Computed values

[PBEsol] Cd2CaRb2Te4 in #12, in the unit cell of Cs2CaCd2Te4: softest optical mode frequency at q = 0 (negative if unstable) = 37.14 cm^-1, average high-frequency dielectric constant = 6.030, orientationally averaged refractive index in the long-wavelength limit = 2.455
[GW (G0W0 from r2SCAN)] Al7NAs6 in #146: computed minimum direct band gap = 2.368 eV
[PBEsol] AlZnY2 in #38: electronic density of states near the Fermi level (within about 0.2 eV) = 1.064 states/eV per atom, mean Fermi speed = 2.387 10⁵ m/s, G_VRH = 36.42 GPa, E_Hill = 91.52 GPa, direction-averaged ωp = 2.963 eV, directionally averaged resistivity–mean free path product = 18.06 10⁻¹⁶ Ω m²
[PBEsol] YSc5N6 in #10 (remark: without LO-TO splitting): ω_max(Γ) = 645 cm^-1
[r²SCAN] AgPdPtSi in #99: calculated density = 12.12 g/cm^3, average nearest-neighbor distance ⟨dNN⟩ = 2.603 Å, a-axis lattice constant = 2.902 Å, lattice parameter c = 7.117 Å, mean Si-site bond distance (CN = 12) = 2.637 Å
[HSE12] Ba3GeO5 in P-43m: computed bandgap = 4.30 eV
[PBEsol] ScAuS2 in #166: directionally averaged hole effective mass (harmonic mean) = 0.387 m_e, G_VRH = 17.49 GPa, E_Hill = 48.46 GPa, C11 = 78.66 GPa, C12 = 35.01 GPa
[HSE06] Ca5VO6 in C2/m, +2% uniaxial strain along [010], other dimensions held (remark: not the ground state): average nearest-neighbor distance ⟨dNN⟩ = 2.319 Å, shortest V–X distance (X in the first shell) = 2.272 Å, maximum distance from V to its first-shell neighbors = 2.307 Å
[BEEF-vdW] cubic antiperovskite Sr3GeO (remark: without LO-TO splitting): ω_max(Γ) = 269 cm^-1
[r²SCAN] AuLiGe2 in #187: softest optical mode frequency at q = 0 (negative if unstable) = -65.83 cm^-1
[PBEsol] L10 PtCo in #123, uniaxially strained by +2.4% along [110]: electronic density of states near the Fermi level (within about 0.2 eV) = 1.138 states/eV per atom, mean Fermi speed = 3.827 10⁵ m/s, spin polarisation in the vicinity of the Fermi level = -62.44 %, maximum local spin moment = 1.883 Bohr magnetons, strain energy Es = 5.444 meV per atom, σ (uniaxial, tension positive) = 5.511 GPa [measured: PtCo (P4/mmm): ordered moment = 1.7 μB (for Co, on a powder)]
[r2SCAN+D3(BJ)] Ga4TeSeS2 in #8, (100) biaxial strain, ε∥ = +2%, ε⊥ = 0: strain energy Es = 7.328 meV per atom, average in-plane stress (σxx + σyy)/2 (tensile > 0) = 2.251 GPa
[MS-B86bl] GeSi3O8 in #47: atomic volume = 8.3 Å³/atom
[PBEsol] ZnCuAgBa in #160: basal-plane ρλ = 11.29 10⁻¹⁶ Ω m², ρλ product along [001] = 22.37 10⁻¹⁶ Ω m², Poisson's ratio νH in the Hill approximation = 0.324, polycrystalline P-wave velocity = 3.308 km/s, aggregate shear-wave velocity VS = 1.689 km/s, elastic-constant Debye temperature TD = 196.7 K
[PET-OMat-S (machine-learned potential)] Zn3Mg2STe4 in #160 (remark: without LO-TO splitting): ω_max(Γ) = 300 cm^-1
[SOGGA] Cu5Cr in #65 (remark: not the ground state): magnetic moment per atom = 0.61 μB per atom